Simulation summary

GdC2 [I4/mmm] / optB86b-vdW / lattice constant a 3.703 Å / lattice constant c 6.255 Å [measured: a = 3.718, c = 6.275 Å (α, tetragonal CaC2 type)]
FeAl2O4 [Fd-3m] / vdW-DF3-opt2 / lattice constant a 8.160 Å [measured: a = 8.136 Å (spinel)]
BiTeI [P3m1] / rVV10 / lattice constant a 4.444 Å / lattice constant c 6.907 Å [measured: a = 4.31, c = 6.83 Å (CdI2 type (C6))]
B33 HfPt [Cmcm] / r²SCAN / lattice constant a 3.379 Å / lattice constant b 10.314 Å / lattice constant c 4.271 Å
Mo3K2O10 [C2/c, #15] / HSE06+D3 / lattice constant a 13.951 Å / lattice constant b 7.844 Å / lattice constant c 8.747 Å / cell angle β 99.42 degrees
Au3Hf [Pmmn, #59] / HSE06 / lattice constant a 4.848 Å / lattice constant b 6.038 Å / lattice constant c 4.914 Å
W5B21 [P6_3/m, #176] / SCAN / lattice constant a 8.930 Å / lattice constant c 6.346 Å
BiAgP2Se6 [R-3, #148] / revPBE (remark: it relaxed far from the starting structure) / lattice constant a 6.853 Å / lattice constant c 57.760 Å [measured: a = 6.644, c = 39.636 Å (powder X-ray diffraction)]
corundum-type V2O3 [R-3c] / HSE06 / lattice constant a 5.014 Å / lattice constant c 13.861 Å [measured: a = 4.952, c = 14.003 Å (corundum, single crystal, metallic phase)]
spinel Cr2CdSe4 / SCAN / lattice constant a 10.781 Å [measured: a = 10.721 Å (spinel)]
perovskite KNiF3 [Pm-3m] / rev-vdW-DF2 / lattice constant a 4.013 Å [measured: a = 4.001 Å (cubic perovskite, 78 K)]
zinc-blende InP [F-43m] / r2SCAN+rVV10 / lattice constant a 5.886 Å [measured: a = 5.87 Å (300 K)]
rock-salt UO / vdW-DF3-opt2 / lattice constant a 4.831 Å [measured: a = 4.93 Å (cF8)]
SmRh2 [Fd-3m] / r²SCAN / lattice constant a 7.557 Å [measured: a = 7.492 Å (MgCu2 type, Rh-rich)]
ZrGeTe4 [Cmc21] / HSE06+D3 / lattice constant a 3.932 Å / lattice constant b 15.402 Å / lattice constant c 10.802 Å [measured: a = 3.979, b = 15.93, c = 10.996 Å (150 K, diffraction, on the paper's own axes)]
cotunnite-type SrH2 [Pnma, #62] / r²SCAN / lattice constant a 6.346 Å / lattice constant b 3.844 Å / lattice constant c 7.297 Å [measured: a = 6.361, b = 3.857, c = 7.303 Å (293 K, diffraction, on the paper's own axes)]
Ag2GeS3 [Cmc2_1, #36] / revTPSS / lattice constant a 11.478 Å / lattice constant b 7.174 Å / lattice constant c 6.449 Å [measured: a = 11.788, b = 7.075, c = 6.343 Å (300 K, synchrotron powder XRD, on the paper's own axes)]
Er2Ba3P4S16 [Pbcn, #60] / HSE06+D3 / lattice constant a 18.796 Å / lattice constant b 10.096 Å / lattice constant c 12.404 Å [measured: a = 19.078, b = 10.241, c = 12.568 Å (293 K, diffraction, on the paper's own axes)]
AuRbCl4 [C2/c, #15] / LDA / lattice constant a 11.845 Å / lattice constant b 5.623 Å / lattice constant c 9.536 Å / cell angle β 100.62 degrees [measured: b = 5.902 Å (crystal structure determination, on the paper's own axes)]
Ga4BaSe7 [Pc, #7] / BEEF-vdW / lattice constant a 7.822 Å / lattice constant b 6.714 Å / lattice constant c 15.126 Å / cell angle β 120.98 degrees [measured: a = 7.625, b = 6.511, c = 14.702 Å (X-ray diffraction, on the paper's own axes)]
Heusler SnMnPd2 / MS2 / lattice constant a 6.370 Å [measured: a = 6.38 Å (L21, 298 K)]
cubic WNa2O4 / LAK / lattice constant a 9.055 Å [measured: a = 9.122 Å (cubic spinel, ceramic, 300 K, powder XRD)]
Hf3Ge2 [P4/mbm] / GGA-PBE / lattice constant a 7.164 Å / lattice constant c 3.706 Å [measured: a = 7.06, c = 3.72 Å (U3Si2 type)]
MgBr2 [P-3m1] / HSE06 / lattice constant a 3.854 Å / lattice constant c 7.181 Å [measured: a = 3.822, c = 6.269 Å (hexagonal)]
YbCl2 [Pbca, #61] / rev-vdW-DF2 / lattice constant a 6.611 Å / lattice constant b 12.873 Å / lattice constant c 6.884 Å [measured: a = 6.7, b = 13.18, c = 6.96 Å (diffraction, on the paper's own axes)]
Al20Ti2La [Fd-3m, #227] / BLYP / lattice constant a 14.979 Å [measured: a = 14.771 Å (298 K, diffraction)]
linnaeite (Co3S4) / revPBE / lattice constant a 9.404 Å [measured: a = 9.42 Å (H1_1 (spinel type), diffraction)]
CdCs2Ge3Se8 [P2_12_12_1, #19] / optB88-vdW / lattice constant a 7.757 Å / lattice constant b 12.576 Å / lattice constant c 18.067 Å [measured: a = 7.705, b = 12.682, c = 17.821 Å (293 K, diffraction, on the paper's own axes)]
tetragonal spinel NbZnLiO4 / PBE+D3 / lattice constant a 6.083 Å / lattice constant c 8.372 Å [measured: a = 6.082 Å (tetragonally distorted spinel)]
ordoñezite (ZnSb2O6) / r2SCAN+D4 / lattice constant a 4.668 Å / lattice constant c 9.279 Å [measured: a = 4.67, c = 9.24 Å (ordoñezite)]
monoclinic Ga2Se3 / GGA-PBEsol / lattice constant a 6.659 Å / lattice constant b 11.674 Å / lattice constant c 6.644 Å / cell angle β 108.83 degrees [measured: a = 6.66 Å (diffraction structure determination, on the paper's own axes)]
PbAg7P3S12 [P2_1/c, #14] / r2SCAN+D3 / lattice constant a 10.769 Å / lattice constant b 9.771 Å / lattice constant c 21.141 Å / cell angle β 118.86 degrees